{"compound": "rhombohedral gallium fluoride", "method": "r2SCAN+rVV10", "mean atomic volume [Å³/atom]": 11.2, "expt.": "volume = 11.77 Å³/atom (293 K, diffraction)"}
{"compound": "intermetallic Ho3Pt4", "space_group": "#148", "method": "DFT (r2SCAN)", "mean atomic volume [Å³/atom]": 20.0}
{"compound": "CaIrO3 (calcium iridate)", "space_group": "#63", "method": "DFT (r2SCAN)", "mean atomic volume [Å³/atom]": 11.3, "expt.": "volume = 11.31 Å³/atom (205 K, diffraction)"}
{"compound": "rhombohedral alite (tricalcium silicate)", "method": "DFT (r2SCAN)", "mean atomic volume [Å³/atom]": 13.6, "expt.": "volume = 13.10 Å³/atom (diffraction)"}